First-principles data

With HSE06 hybrid DFT, we obtain for Eu<sub>2</sub>PI(11-20) surface in R-3m (4.3-Å-thick slab) a highest spin magnetic moment among all atomic sites of 6.917 μ_B.
Calculations on KH<sub>3</sub>Cu<sub>2</sub>P<sub>2</sub>O<sub>8</sub>F<sub>2</sub> in C2/m with SCAN+rVV10 yield a highest spin magnetic moment among all atomic sites of 0.746 μ_B.
With GGA-PBEsol, we obtain for the V<sub>F</sub><sup>×</sup> defect in RbLiSnF<sub>6</sub> in P312 (27-atom supercell) (remark: doubtful: two programs disagree under PBEsol) a highest spin magnetic moment among all atomic sites of 0.150 μ_B.
With HISS, we obtain for CoTeO<sub>3</sub>(100) surface in Pnma (12.0-Å-thick slab) (remark: not the ground state) a highest spin magnetic moment among all atomic sites of 2.733 μ_B.
Calculations on the Mo<sub>Nb</sub> defect in LiSc<sub>2</sub>NbO<sub>6</sub> in R3 (1 out of 4) with HISS (remark: doubtful: differences from other cells or methods may come from unequal k-meshes, smearings or other settings) yield a highest spin magnetic moment among all atomic sites of 0.568 μ_B.
Calculations on a 2D sheet of VPt<sub>2</sub>SSe<sub>5</sub> in Cm (2-layer-thick film) with rVV10 yield a highest spin magnetic moment among all atomic sites of 1.099 μ_B.
With r2SCAN+rVV10, we obtain for monoclinic FeAsO<sub>4</sub>(010) surface (12.2-Å-thick slab) (remark: not the ground state) a highest spin magnetic moment among all atomic sites of 3.965 μ_B.
Calculations on vanadium incorporated on the Mn sublattice in MnTe<sub>2</sub> in P-3m1 (1 out of 9) with HSE06 hybrid DFT yield a highest spin magnetic moment among all atomic sites of 4.033 μ_B.
With r2SCAN+rVV10, we obtain for CuTa<sub>2</sub>O<sub>6</sub>(100) surface in P-1 (3.6-Å-thick slab) (remark: not the ground state) a highest spin magnetic moment among all atomic sites of 0.685 μ_B.
With GGA-PBEsol, we obtain for Eu<sub>2</sub>O<sub>2</sub>S(11-20) surface in P-3m1 (7.7-Å-thick slab) (remark: doubtful: differences from other cells or methods may come from unequal k-meshes, smearings or other settings) a highest spin magnetic moment among all atomic sites of 6.140 μ_B.
With MVS, we obtain for the Br<sub>Se</sub> defect in RbNa<sub>2</sub>TaSe<sub>4</sub> in I-42m (1 out of 16) a highest spin magnetic moment among all atomic sites of 0.635 μ_B.
With GGA-PBEsol, we obtain for TlMnAsI6 in P312 a highest spin magnetic moment among all atomic sites of 4.421 μ_B.
Calculations on the N<sub>O</sub> defect (site 5 of 7) in BaH<sub>2</sub>SiP<sub>4</sub>O<sub>14</sub> in P-1 (doped with 3.57% nitrogen) with r2SCAN meta-GGA (remark: doubtful: the result may have an error that comes from the set-up or the analysis) yield a highest spin magnetic moment among all atomic sites of 0.301 μ_B.
Calculations on VOF2 in P1 with r2SCAN meta-GGA yield a highest spin magnetic moment among all atomic sites of 1.370 μ_B.
With HSE12s, we obtain for a slab model of the (100) surface of CaVO<sub>3</sub> (thickness ~8 Å, Se replacing the outermost O atoms) a highest spin magnetic moment among all atomic sites of 1.552 μ_B.
Calculations on the V<sub>As</sub><sup>×</sup> defect (site 2 of 6) in GaAl<sub>6</sub>PAs<sub>6</sub> in R3m (42-atom supercell) with r2SCAN meta-GGA yield a highest spin magnetic moment among all atomic sites of 0.113 μ_B.
Experiment gives Na2Fe2OSe2 (I4/mmm) an ordered moment of 3 μB (powder, for Fe, 57Fe Mössbauer hyperfine field extrapolated to 0 K). With HSE12s, we obtain for Na<sub>2</sub>Fe<sub>2</sub>OSe<sub>2</sub> in I4/mmm a highest spin magnetic moment among all atomic sites of 3.518 μ_B.
Calculations on AgCoF<sub>4</sub>(010) surface in Cmmm (3.6-Å-thick slab) with HSE06 hybrid DFT (remark: not the ground state) yield a highest spin magnetic moment among all atomic sites of 3.293 μ_B.
When NiC2N2S2 (C2/m) is measured, the ordered moment is 1.75 μB (for Ni, 1.5 K, neutron powder diffraction). With DFT-LDA, we obtain for NiC2N2S2 in C2/m a highest spin magnetic moment among all atomic sites of 1.247 μ_B.
With r2SCAN meta-GGA, we obtain for a neutral Te vacancy in a sheet of ZrTe (36-atom cell) a highest spin magnetic moment among all atomic sites of 0.000 μ_B.
Calculations on a sheet of MnPt3O8 in R-3m (1 layer) with PBEsol+SOC (remark: not the ground state) yield a highest spin magnetic moment among all atomic sites of 2.799 μ_B and a largest magnitude of the atomic orbital moment μ<sub>L</sub> of 0.025 μ_B.
With HSE06 hybrid DFT, we obtain for the As<sub>S</sub> defect (next to 4 Bi) in SrBi<sub>2</sub>S<sub>4</sub> in Cmcm (1 out of 16) (remark: doubtful: differences from other cells or methods may come from unequal k-meshes, smearings or other settings) a highest spin magnetic moment among all atomic sites of 0.596 μ_B.
With HSE03, we obtain for a slab model of the (001) surface of Tm (thickness ~8 Å, La replacing the outermost Tm atoms) a highest spin magnetic moment among all atomic sites of 2.033 μ_B.
With r2SCAN+rVV10, we obtain for Rb2NaMnO4 in P21/m a highest spin magnetic moment among all atomic sites of 1.544 μ_B.